Calculated properties

sodium calcium oxide Na₂CaO₂ (Pbcn) / r²SCAN / volume 15.2 Å³/atom
magnesium palladium oxide Mg₅PdO₄ (R3̄m) / GGA-PBE / volume 11.1 Å³/atom
SbBO3 (P-1), no spin / r²SCAN / volume 14.2 Å³/atom
Fe₃Cu₅S₆Cl₂ (P6₃mc) / r²SCAN / volume 18.4 Å³/atom
NiPoF₆ (I4/m) / r²SCAN+U / volume 16.7 Å³/atom
Na-Ca-Al compound NaCa₂Al₆ (P3̄m1) / r²SCAN / volume 21.0 Å³/atom
lanthanum nickel copper germanide LaNi₃Cu₂Ge₃ (Cmcm) / r²SCAN / volume 15.3 Å³/atom
calcium zirconium sulfide CaZrS₃ (R3c) / r²SCAN+D3 / volume 23.2 Å³/atom
ordered In₀.₅Al₀.₅Se (I4̄m2) / r²SCAN / volume 25.9 Å³/atom
cobalt oxide CoO (P6₃/mmc) / r²SCAN+U+rVV10 / volume 9.6 Å³/atom [lab value: CoO (Fm-3m): volume = 9.68 Å³/atom (diffraction)]
SrN₆ (I422) / r²SCAN+rVV10 / volume 14.5 Å³/atom
calcium molybdenum oxide CaMo₂O₇ (Cmme) / r²SCAN / volume 15.8 Å³/atom
D019 Co₃V / GGA-PBE / volume 10.8 Å³/atom [lab value: Co3V (P6/mmm): volume = 11.21 Å³/atom (diffraction)]
lead gallium tantalum oxide Pb₂GaTaO₆ (Fm3̄m) / r²SCAN / volume 12.5 Å³/atom
silver cadmium oxide Ag₂CdO₄ (I4₁/a) / r²SCAN / volume 12.4 Å³/atom
ZnFe2(AsO4)2(OH)2 (P21/c) / r²SCAN+U / volume 11.1 Å³/atom [lab value: volume = 10.94 Å³/atom (diffraction)]